HSE06@PBE predicts that the (110) facet of ordered Hf₀.₅Zr₀.₅O₂ (space group I4₁/a) (7.2 Å thin film) has a calculated electronic band gap of 5.51 eV.
rev-vdW-DF2 predicts that an atomically thin sheet of FeGaCl₆ (space group R3) (layer number N = 1) (remark: doubtful: the cells may be in different spin or electronic states, so their differences needn't come from the stated change) has a calculated electronic band gap of 0.46 eV.
WC+SOC predicts that a (0001) surface slab of elemental silver (Ag) (thickness of about 7 Å, with substitution of the outermost Ag by Au) has a calculated electronic band gap of 0.00 eV.
LDA gives the (010) facet of PtPdSi₂ (space group Pmc2₁) (18.2 Å thin film) a calculated electronic band gap of 0.00 eV.
r2SCAN predicts that an atomically thin sheet of ordered HfSTe₀.₂₅Se₀.₇₅ has a calculated electronic band gap of 0.64 eV.
PBE predicts that the (110) facet of Fe₂PtNi (space group Pmmm) (4.3 Å thin film) has a calculated electronic band gap of 0.00 eV.
PBE gives GaAlO₃ (space group R3c) a calculated electronic band gap of 3.64 eV. As measured, GaAlO3 (alloy, R-3c) has a band gap of 6.45 eV (film, XPS energy-loss onset).
LDA gives ordered AgAl₀.₅Ga₀.₅Te₂ (space group I4̄) a calculated electronic band gap of 0.37 eV.
PBEsol predicts that the (110) facet of FeCoPt₂ (space group Pmmm) (6.6 Å thin film) has a calculated electronic band gap of 0.00 eV.
HSE06@PBE gives SnSi₂S₆ (space group C2) a calculated electronic band gap of 2.49 eV.
LDA gives the (100) facet of Ir₃Rh (space group I4/mmm) (7.6 Å thin film) a calculated electronic band gap of 0.00 eV.
PBE0 gives K2Ag4S3 (space group C2/m) a calculated electronic band gap of 1.56 eV.
HSE06@PBE predicts that the (001) surface of Ge2Si3 (space group C2/m) (16.0 Å film, hydrogen-capped) has a calculated electronic band gap of 1.56 eV.
PBE+D3(BJ) predicts that the (11-20) surface of wurtzite CuCl (space group P63mc) (7.4 Å film) has a calculated electronic band gap of 1.41 eV. In the lab, bulk CuCl (F-43m) shows a band gap of 3.4 eV (0 K).
HSE06 gives the (110) facet of cubic boron arsenide (space group F4̄3m) (15.3 Å thin film) a calculated electronic band gap of 1.05 eV. In the lab, BAs (cubic, F-43m) shows a band gap of 2.1 eV (single crystal, (110) face, approximate, interior of cleaved surface, p-type, possible tip-induced band bending, scanning tunnelling spectroscopy).
HSE06@PBE predicts that an atomically thin sheet of HfPtSe₄ (space group C2/m) (2-layer) has a calculated electronic band gap of 0.98 eV.
PBE gives GaBiO₃ (space group R3c) a calculated electronic band gap of 2.91 eV.
HSE06@PBE gives the (110) facet of 3C-silicon carbide (space group F4̄3m) (9.2 Å thick hydrogen-passivated film) a calculated electronic band gap of 2.98 eV. In experiments on bulk SiC (3C, F-43m), the band gap is 2.36 eV (300 K).
HSE06@PBE gives the (11-20) surface of AgSbSeTe (space group P3m1) (4.2 Å film) a calculated electronic band gap of 2.38 eV.
HSE06@PBE gives the (110) surface of zinc-blende CdSe (space group F-43m) (8.8 Å film) a calculated electronic band gap of 2.06 eV. Experiment gives bulk CdSe (zincblende, F-43m) a band gap of 1.7 eV (300 K).
LDA gives an atomically thin sheet of ordered Hf₀.₅Zr₀.₅S₁.₂₅Se₀.₇₅ (space group Cm) (layer number N = 1) a calculated electronic band gap of 0.43 eV.
LDA predicts that Ta3NbW4 (space group Pmmm) has a calculated electronic band gap of 0.00 eV.
MS2 predicts that a (0001) surface slab of ordered In₀.₂₅Al₀.₇₅ (slab thickness of about 8 Å) has a calculated electronic band gap of 0.00 eV.
PBEsol predicts that LaPtGa (space group P6̄2m) has a calculated electronic band gap of 0.00 eV.
LDA gives the (010) surface of RhSi (space group P21/c) (4.6 Å film) a calculated electronic band gap of 0.00 eV.
PBEsol gives B1 lead(II) selenide a calculated electronic band gap of 0.35 eV. As measured, it has a band gap of 0.27 eV (powder, diffuse reflectance).
HSE06@PBE predicts that ordered In₀.₈Ga₀.₂P₀.₈As₀.₂ (space group Cm) has a calculated electronic band gap of 1.20 eV.
PBEsol+D3 predicts that Mg₆SiSn₂ (space group Immm) has a calculated electronic band gap of 0.00 eV.
HSE06@PBE predicts that the (112̄0) facet of α-germanium monotelluride (8.4 Å thin film) has a calculated electronic band gap of 1.13 eV. Experiment gives bulk GeTe (R3m) an optical gap of 0.8 eV (crystalline, approximate absorption edge, probably Burstein-shifted above the true gap).
PBE predicts that the (110) facet of rock salt scandium mononitride (space group Fm3̄m) (9.6 Å thin film) has a calculated electronic band gap of 0.49 eV. Measurements on bulk ScN (Fm-3m) find a band gap of 0.9 eV.
rev-vdW-DF2 gives an atomically thin sheet of Ge₂Sb₂Se₅ (space group P3̄m1) (2-layer) a calculated electronic band gap of 0.24 eV.
HSE06 predicts that the (001) facet of tetragonal tin(II) fluoride (12.4 Å thin film) has a calculated electronic band gap of 4.45 eV.